Simulation summary

RhMg3 (C2/m, monoclinic) by r2SCAN meta-GGA -> mean atomic volume 18.1 Å³ per atom [lab value: RhMg3 (P63cm): volume 18.62 Å³/atom (diffraction)]
SnP2S6 (R3, rhombohedral) by optB86b-vdW -> mean atomic volume 22.6 Å³ per atom
Ni3MgO4 (Pm-3m, cubic) by r2SCAN+U -> mean atomic volume 9.2 Å³ per atom
EuNiSi3 (I4mm) by r2SCAN meta-GGA -> mean atomic volume 16.3 Å³ per atom